Calculations on SrAuBi (P63mc) with GGA-PBEsol yield a volume per atom of 28.6 Å³ per atom. When SrAuBi (P63/mmc) is measured, the volume is 28.80 Å³/atom (diffraction).
With MACE-MPA-0 (machine-learned potential), we obtain for Ag2AlGaO4 (R-3m) (1 + 1 superlattice) a volume per atom of 12.0 Å³ per atom.